Computed values

crystal, space group, case, functional, remark, result, experiment
InGa₂BN₄, P3m1, -, PET-MAD-S 1.6 (machine-learned potential), -, E_form -0.30 eV per atom, -
Sb₃Se₂, P-42₁m, -, DFT (PBEsol), -, atomic volume 28.7 Å³/atom, -
CuScO₂, P4/mmm, -, DFT (LDA), -, atomic volume 9.9 Å³/atom, "CuScO2 (P63/mmc): volume 12.78 Å³/atom (11 K, diffraction)"
NaAg₂NiF₆, P1, -, DFT (r2SCAN), -, max. atomic spin moment ms 1.810 μB, -
Ag₂MgC₂O₆, R-3, -, MACE-MPA-0 (machine-learned potential), -, elastic constant C11 128.3 GPa; elastic constant C12 44.07 GPa; elastic constant C13 44.30 GPa; elastic constant C33 65.63 GPa; elastic constant C44 -2.85 GPa, -
Ge₃Si, P-3m1, uniaxially strained by -0.8% along [0001], PET-OMAD-S (machine-learned potential), -, "E_strain 0.540 meV per atom; σ (uniaxial, tension positive) -1.035 GPa", -
SnGeRhVTe₆, -, "two-dimensional structure, biaxial in-plane strain ε = +2.4%", CHGNet 0.3.0 (machine-learned potential), -, E_strain 4.615 meV per atom; mean in-plane 2D stress (positive = tensile) 0.684 N/m, -
CaFCl, P4/nmm, "+1.5% biaxial strain in the (001) plane, other dimensions held", r²SCAN+D3(BJ), doubtful, hole effective mass (harmonic mean over directions) 1.893 m0, -
cubic double perovskite Sr₂CrReO₆, -, "biaxial ε∥ = +2.4%, (110) plane", DFT (PBEsol), doubtful, ρ 7.143 g/cm3; average nearest-neighbor distance ⟨dNN⟩ 2.081 Å; shortest bond length from Cr to its first coordination sphere 1.913 Å; distance from chromium to the furthest atom in its first coordination sphere 1.968 Å; (110) out-of-plane strain -2.095 %, -
MgPdGa₆, P4/mmm, -, MACE-MPA-0 (machine-learned potential), -, lowest optical phonon frequency at Γ (imaginary shown as negative) 38.46 cm^-1, -
Bi2GaSbTe6, -, sheet, DFT (r2SCAN), doubtful, ionization energy 5.25 eV, -
elpasolite Cs₂KGaF₆, -, -, PET-OMAD-S (machine-learned potential), -, bulk modulus B0 37 GPa, -
TaWS4, P-6m2, on the lattice of TaWSe4, DFT (LDA), -, calculated electronic band gap 0.00 eV, -
Ba₂LaAg₃O₇, Pmmm, same cell size and shape as Ba₂LaCu₃O₇, optB88-vdW, doubtful, density of states within about 0.4 eV of the Fermi energy 0.140 states/eV per atom, -
rosiaite-type PbSb₂O₆, -, -, DFT (PBEsol), -, total (electronic + ionic) dielectric constant 16.2, -
thortveitite-type Mg₂As₂O₇, -, "biaxial ε∥ = +1.5%, (010) plane", PET-OMat-S (machine-learned potential), -, E_strain 2.896 meV per atom; direction-averaged in-plane stress σip (positive for tension) 2.476 GPa, -